Calculated properties

Q: What does GFN1-xTB (tight binding) give for WS2 (P63/mmc) (+1% biaxial strain in the (0001) plane)?
A: The calculated Eg (direct) is 1.986 eV.
As measured, unstrained WS2 (P63/mmc) has a smallest direct gap of 1.97 eV (spectroscopic ellipsometry).

Q: What does r2SCAN give for W₂Ta₅C₇ (R3̄m, no. 166)?
A: The unit-cell edge length a is 3.137 angstrom, the cell parameter along the c axis is 53.73 angstrom, the theoretical density is 14.76 g/cm³, the mean nearest-neighbour distance is 2.204 angstrom, the shortest C nearest-neighbour distance is 2.160 angstrom and the longest C bond length in the first coordination shell is 2.241 angstrom.

Task: estimate the PBEsol result for AuAg3In4 (P3m1).
Answer: theoretical density 9.980 g/cm³, mean nearest-neighbour distance 2.874 angstrom, unit-cell edge length a 3.229 angstrom, cell parameter along the c axis 18.06 angstrom and avg. NN distance at the Ag site (6 neighbors) 2.883 angstrom

Task: estimate the PBE result for ordered In₀.₂Ga₀.₆Al₀.₂Sb (Imm2, no. 44) (+1.2% biaxial strain in the (001) plane).
Answer: mean atomic volume 31.7 Å^3/atom

Task: estimate the PBEsol result for ordered Mg₀.₅Cd₁.₅CuO₃ (P3m1, no. 156) (-0.8% biaxial strain in the (0001) plane).
Answer: density of states N(E) averaged over approximately EF ± 0.4 eV 0.312 states/eV per atom, elastic strain energy 0.910 meV/atom and average in-plane stress (tensile positive) -1.092 GPa

Task: estimate the rev-vdW-DF2 result for marcasite-type ruthenium diantimonide (-2% biaxial strain in the (001) plane).
Answer: frequency of the lowest Γ-point optical mode (negative values denote imaginary frequencies) 89.84 cm^-1

Task: estimate the PET-MAD-S 1.6+D3(BJ) (machine-learned potential) result for ordered MoS₁.₅Se₀.₅ (P3m1, no. 156).
Answer: mean atomic volume 18.5 Å^3/atom

Task: estimate the LDA result for Ga₂InAs₃ (I4̄m2, no. 119).
Answer: mean atomic volume 24.0 Å^3/atom

Task: estimate the PET-OMat-S (machine-learned potential) result for NaCl-type terbium mononitride (+0.8% uniaxial strain along [111]).
Answer: mean atomic volume 15.2 Å^3/atom
When unstrained TbN (Fm-3m) is measured, the volume is 15.01 Å³/atom (diffraction).

Q: What does MACE-MPA-0 (machine-learned potential) give for Ni₃CoSi₈ (Cmmm, no. 65) (+1% biaxial strain in the (001) plane)?
A: The elastic strain energy is 2.100 meV/atom and the average in-plane stress (tensile positive) is 2.466 GPa.

Q: What does LAK give for TiBiFe2O6 (R3) (-2.4% uniaxial strain along [0001])?
A: The density of states N(E) averaged over approximately EF ± 0.2 eV is 0.706 states/eV per atom, the spin polarization around the Fermi energy is -22.12 % and the highest spin magnetic moment among all atomic sites is 3.875 Bohr magnetons.

Q: What does HSE03 give for VHf₃S₈ (P3̄m1, no. 164) (-2% biaxial strain in the (0001) plane)?
A: The highest spin magnetic moment among all atomic sites is 1.225 Bohr magnetons.

Q: What does HSE06@PBE give for ordered In₀.₅Ga₀.₅S (P6̄m2, no. 187) (+1.5% biaxial strain in the (0001) plane)?
A: The calculated Eg (direct) is 1.500 eV.

Q: What does rev-vdW-DF2 give for ordered MoS₀.₂₅Se₀.₂₅Te₁.₅ (P3m1, no. 156)?
A: The mean atomic volume is 23.7 Å^3/atom.

Q: What does LDA give for tungsten difluoride dioxide (Pmc2₁, no. 26) (+1% biaxial strain in the (100) plane)?
A: The hole conductivity effective mass (directional harmonic mean) is 1.643 m₀, the elastic strain energy is 2.622 meV/atom and the average in-plane stress (tensile positive) is 2.198 GPa.

Task: estimate the PBEsol result for ordered Hf₀.₂₅Zr₀.₂₅Ti₀.₅O₂ (Pm, no. 6) (+1.5% uniaxial strain along [010]).
Answer: electron band mass 1.48 m₀

Task: estimate the r2SCAN result for SnCu₄As₄ (P4̄3m, no. 215).
Answer: theoretical density 6.056 g/cm³, mean nearest-neighbour distance 2.405 angstrom, unit-cell edge length a 5.692 angstrom and avg. NN distance at the As site (5 neighbors) 2.444 angstrom

Task: estimate the PBE+D3(BJ) result for ordered Mg₀.₂Zn₀.₈O (R3m, no. 160).
Answer: formation energy from the elements -1.67 eV/atom

Q: What does PBE give for Sr2ZrHfO6 (Pmm2) (remark: doubtful)?
A: The hole conductivity effective mass (directional harmonic mean) is 1.354 m₀.

Q: What does PBE give for tetragonal pentamolybdenum trisilicide (I4/mcm, no. 140) (+1% biaxial strain in the (001) plane)?
A: The mean atomic volume is 14.6 Å^3/atom.
Experimentally, unstrained Mo5Si3 (I4/mcm) has a volume of 14.17 Å³/atom (diffraction).

Q: What does PBEsol give for a freestanding sheet of tin(IV) sulfide?
A: The unit-cell edge length a is 3.644 angstrom, the mean nearest-neighbour distance is 2.569 angstrom and the geometric thickness (center to center of the outermost atoms) is 2.950 angstrom.

Q: What does LAK give for Zr₂HfPb₃O₉ (P3m1, no. 156) (remark: doubtful)?
A: The hole conductivity effective mass (directional harmonic mean) is 0.930 m₀.

Q: What does rev-vdW-DF2 give for CdPbBr₄ (P2/m, no. 10)?
A: The formation energy from the elements is -1.10 eV/atom.

Task: estimate the PBE result for Sn3SiO8 (R-3) (+1.5% biaxial strain in the (10-10) plane).
Answer: elastic strain energy 5.304 meV/atom and average in-plane stress (tensile positive) 5.558 GPa

Task: estimate the MACE-MPA-0 (machine-learned potential) result for HgInGaSe4 (Aem2) (at 2 GPa).
Answer: mean atomic volume 27.2 Å^3/atom

Q: What does PBEsol give for CuNdLaO₄ (I4mm, no. 107)?
A: The highest spin magnetic moment among all atomic sites is 2.647 Bohr magnetons.

Task: estimate the MACE-MPA-0 (machine-learned potential) result for VZr₂N (P6₃/mmc, no. 194).
Answer: formation energy from the elements -0.70 eV/atom

Q: What does PET-OMat-S (machine-learned potential) give for Al3PAs2 (Imm2) (+2% uniaxial strain along [100])?
A: The elastic strain energy is 3.080 meV/atom and the uniaxial stress (+ tensile, − compressive) is 2.139 GPa.

Task: estimate the PET-OMat-S (machine-learned potential) result for Ag3Cu2In (P-6m2) (+3% biaxial strain in the (0001) plane).
Answer: elastic strain energy 9.086 meV/atom and average in-plane stress (tensile positive) 2.231 GPa

Task: estimate the GFN1-xTB (tight binding) result for LiMo3Se6 (P-3m1) (remark: doubtful: it relaxed to a cell whose proportions differ from the given one's by over 8%).
Answer: density of states N(E) averaged over approximately EF ± 0.2 eV 0.698 states/eV per atom, GH 24.39 GPa, isotropic Young's modulus in the Voigt–Reuss–Hill (VRH) scheme 63.31 GPa, stiffness matrix element C11 86.83 GPa, stiffness matrix element C12 23.87 GPa and stiffness matrix element C13 37.59 GPa

Task: estimate the GFN1-xTB (tight binding) result for SnSiGe2 (P-4m2) (+3.6% uniaxial strain along [001]).
Answer: frequency of the lowest Γ-point optical mode (negative values denote imaginary frequencies) 31.88 cm^-1

Q: What does PBE0@PBE give for ordered W₀.₅Mo₀.₅S₀.₅Se₁.₅ (P3m1, no. 156) (+2% biaxial strain in the (0001) plane)?
A: The calculated energy gap is 1.80 eV.